Compound  Symmetry  System  Functional  Remark  Result  observed
TiCrNiAl  F-43m  +2.4% uniaxial strain along [001]  HSE06  without LO-TO splitting  highest-frequency Γ mode without LO–TO splitting 317 1/cm  -
rutile IrO2  -  ε_[100] = +1%, uniaxial  PET-OMAD-S (machine-learned potential)  without LO-TO splitting  highest-frequency Γ mode without LO–TO splitting 768 1/cm  unstrained IrO2 (rutile, P42/mnm): highest zone-centre phonon = 752 cm⁻¹ (A1g, highest of Raman-active modes only, Raman scattering)
FeB-type TiSi  -  -  TPSS  -  formation energy -0.83 eV per atom  formation enthalpy = -39.2 kcal/mol, or -0.85 eV/atom (298 K)
HfGeO4  Cmmm  at 5 GPa  PBEsol on HSE06 bands with spin–orbit coupling  -  spherically averaged electron mobility μ_n (300 K) 199.7 cm²/Vs  -
RuPtGa2  P4/mmm  -  LAK  doubtful  mean Fermi speed 5.951 10⁵ m/s  -
MgMoPt6  P4/mmm  -  PET-OMAD-S (machine-learned potential)  -  formation energy -0.45 eV per atom  -
PtAg3  Pm-3m  -  WC  -  mean Fermi speed 8.277 10⁵ m/s  -
Cs2RbWBr6  Fm-3m  -  PET-MAD-S 1.6 (machine-learned potential)  -  volume per atom 38.2 A^3/atom  -
TaNO  C2/m  -1.2% biaxial strain in the (100) plane  PBEsol  without LO-TO splitting  highest-frequency Γ mode without LO–TO splitting 953 1/cm  unstrained TaNO (P21/c): highest zone-centre phonon = 835 cm⁻¹ (powder, Raman at ambient conditions)
LaAuO2  R-3m  12 GPa  PBEsol  -  low-frequency dielectric constant 11.7  -
AgZn2GaS4  I-42m  -  HSE06  -  volume per atom 20.8 A^3/atom  -
B2 RhAl  -  biaxial ε_∥ = +1%, (111) plane  PBEsol+DMFT  -  calculated energy band gap 0.00 eV  -
In5ScN6  P31m  -  AK13  -  directionally averaged hole effective mass (harmonic mean) 0.588 m₀  -
Ba2PbV6O18  C222  -  HISS  doubtful  directionally averaged hole effective mass (harmonic mean) 5.762 m₀  -
TiSnPtSe6  P312  6 GPa  SCAN+rVV10  -  volume per atom 21.2 A^3/atom  -
BaFe2C2  I4/mmm  biaxial ε_∥ = +1.5%, (001) plane  SOGGA  -  calculated energy band gap 0.00 eV  -
K2PtSe2  Immm  [100], [010] shear strain component = +0.75%  HLE16  -  calculated energy band gap 1.31 eV  -
Mg2ScCu  P4mm  -  LDA  -  density of states within about 0.2 eV of the Fermi energy 0.584 states/eV per atom  -
MoPd2Ir  Cmcm  -  PET-OMAD-S (machine-learned potential)  -  G_Hill 100.5 GPa; VRH Young's modulus 267.3 GPa; maximum zone-centre vibrational frequency of the computational cell 227.9 1/cm; formation energy referenced to the P63/mmc phases of MoIr3 and MoPd3 43.29 meV atom⁻¹; polycrystalline Poisson's ratio ν (Hill average) 0.330; polycrystalline longitudinal sound velocity 5.245 km/s  -
Rb2ZrCl6  R-3  biaxial ε_∥ = +1.2%, (11-20) plane  r2SCAN+D3(BJ)-ATM  -  calculated smallest direct gap 3.971 eV  -
Fe6BSiGe  P-6  -  HISS  -  density of states within about 0.4 eV of the Fermi energy 0.202 states/eV per atom; spin polarization near E_F 6.78 %; highest spin magnetic moment among all atomic sites 2.833 Bohr magnetons; formation energy referenced to the P-62m phases of Fe6BGe2 and Fe6BSi2 1.204 meV atom⁻¹  -
NiPbO3  R-3  -  HSE06  doubtful: it relaxed to a cell whose proportions differ from the given one's by over 8%; without LO-TO splitting  highest-frequency Γ mode without LO–TO splitting 718 1/cm  -
orthorhombic Ga2Se3  -  -  PBEsol  -  G_Hill 20.09 GPa; VRH Young's modulus 50.00 GPa; polycrystalline Poisson's ratio ν (Hill average) 0.244; polycrystalline longitudinal sound velocity 3.405 km/s; isotropic aggregate V_S 1.981 km/s  Ga2Se3 (F-43m): Young's modulus = 60.5 GPa (Berkovich nanoindentation)
Pb5Ge3Si2  R3m  -  PBEsol  -  volume per atom 27.6 A^3/atom  -